Computed values

[Boltzmann equation in r2SCAN+D4] YOBr (No. 166), temperature: 300: BTE-calculated mean phonon thermal conductivity κph at 300 K using the r²SCAN functional = 10.53 W/mK, minimum principal component of κph(300 K) from the BTE at the r²SCAN level = 1.18 W/mK, r2SCAN Boltzmann-transport lattice thermal conductivity anisotropy (highest/lowest direction) at 300 K = 12.90, r2SCAN Boltzmann-equation mean phonon linewidth relative to frequency at 300 K = 1.2 %, off-diagonal share of the lattice thermal conductivity at 300 K from r2SCAN Boltzmann transport = 1 %
[phonons alone in r2SCAN, at 300 K] Sc2ZrN3 (No. 129): electron λ_mfp (300 K, r2SCAN) = 11.5 nm
[derived from HSE06 and from r2SCAN's bands fitted to HSE06's (with spin-orbit coupling)] KBeB2N3 (Cmcm), temperature: 300, bands: hse06, carriers: holes, doping: 19: theoretical Eg^SOC = 2.91 eV
[PBEsol] CaNi2Si2 (I4/mmm): ρph(300 K) along the most conductive axis = 11.62 uOhm cm, resistivity anisotropy ρ_max/ρ_min = 1.11, ρ(300 K) for 8 nm × 8 nm wire = 21.4 uOhm cm
[r2SCAN] ordered Sr0.5Ca0.5Hg (No. 123), non-spin-polarized: mean atomic volume = 28.8 A^3/atom
[r2SCAN] YbPd2 (No. 227): heat of formation = -0.79 eV per atom
[r2SCAN] Tl5S2I (I4/mcm): me* = 0.24 m₀
[r2SCAN] CaSnP2Se6 (P-1): mean atomic volume = 25.7 A^3/atom
[r2SCAN+rVV10] LuBi2O4Cl (No. 123): mean atomic volume = 16.1 A^3/atom [lab value: volume 16.18 Å³/atom (diffraction)]
[HSE06 with spin-orbit coupling] K2CuP (No. 63): theoretical band gap Eg = 1.88 eV
[HSE06] Sn2SeBr2 (No. 11): theoretical band gap Eg = 1.64 eV
[r2SCAN] NaAlSi3O8 (C2): heat of formation = -2.99 eV per atom [lab value: NaAlSi3O8 (low albite, P-1): formation enthalpy -3932 kJ/mol, or -3.1345 eV/atom (298 K)]
[r2SCAN+rVV10] PbSnS2 (No. 11): lowest zone-centre optical mode frequency = 29 cm-1, wavenumber of the highest vibrational mode at the Brillouin zone center with TO–LO splitting = 279 cm-1
[r2SCAN] W(PO4)N (No. 99): mean atomic volume = 12.1 A^3/atom
[r2SCAN+rVV10] Tl2SnSb2Se6 (P-3): crystallographic density Dx = 6.31 g cm⁻³, energy relative to competing phases = 20 meV per atom, cohesive energy per atom = 3.11 eV per atom
[HSE06] La2FePdO6 (No. 12): theoretical band gap Eg = 1.58 eV
[r2SCAN] RbGeSiH (No. 31): mean atomic volume = 22.8 A^3/atom
[r2SCAN] HfZrCu (P4/nmm): r2SCAN product λ⟨ω²⟩ of EPC constant and mean square phonon frequency = 75 meV², logarithmic average phonon frequency ω_log in r2SCAN = 11.8 meV
[r2SCAN] Ni3PdN (Pm-3m): maximum local magnetic moment = 0.51 Bohr magnetons, saturation magnetisation μ_0M_s = 0.40 T, abs((N_↑ − N_↓)/(N_↑ + N_↓)) at EF = 65 %, energy advantage of parallel spin alignment over the best alternative arrangement = 19 meV per magnetic atom
[r2SCAN] La2Pd6B (No. 123): charge-current spin polarization Pj (majority spin positive) = 0.0 %, ħω_p (minimum over directions) = 1.89 eV, maximum directional plasma frequency ωp,max = 3.85 eV, resistivity–mean free path product = 19.9 10⁻¹⁶ Ω m², product of bulk resistivity and mean free path along the most favourable axis = 14.8 10⁻¹⁶ Ω m², worst-axis ρλ product = 62.2 10⁻¹⁶ Ω m²
[r2SCAN] scrutinyite-type SnO2: high-frequency dielectric constant ε∞ = 4.18 [lab value: SnO2 (rutile, P42/mnm): electronic permittivity 4 (directional average)]
[r2SCAN] LiInP2O7 (P21): heat of formation = -2.37 eV per atom
[DD-RSH-CAM with spin-orbit coupling] Rb2NaAlSb2 (No. 72): theoretical band gap Eg = 1.93 eV
[r2SCAN] Na2SiN2 (No. 60): crystallographic density Dx = 2.74 g cm⁻³, cohesive energy per atom = 4.05 eV per atom